Computed values

| formula | symmetry | case | theory | mean atomic volume [Å³ per atom] | experimental value |
|---|---|---|---|---|---|
| In5NAs3Sb | R3m | at 0.5 GPa | BEEF-vdW | 28.3 | - |
| In2Ag | Fm-3m | - | PET-OMAD-S (machine-learned potential) | 23.4 | In2Ag (I4/mcm): volume = 22.17 Å³/atom (diffraction) |
| ordered PbBeS0.5Se1.5 | P3m1 | - | r2SCAN meta-GGA | 25.0 | - |
| LiV3 | Cmmm | - | r2SCAN meta-GGA | 13.9 | - |
| ordered InP0.375As0.5Sb0.125 | Pm | - | HSE06 hybrid DFT | 28.2 | - |
| Cs2AcLaSe4 | P2/m | - | HSE06 hybrid DFT | 37.6 | - |
| ordered In1.5Al0.5PN | Cmm2 | - | r2SCAN meta-GGA | 18.7 | - |
| ScSeF | C2/m | under biaxial strain of +2.25% in the (001) plane | vdW-DF | 19.8 | - |
| Li2Au2TiS4 | I-42m | - | DFT (PBEsol) | 19.9 | - |
| SnPdS4 | C2/m | - | HSE06+D3(BJ) | 19.4 | - |
| ordered ScIn0.5Ga0.5O3 | P-3m1 | at a pressure of 1.5 GPa | r2SCAN meta-GGA | 12.1 | - |
| TlLaS2 | R3m | - | vdW-DF2 | 32.0 | - |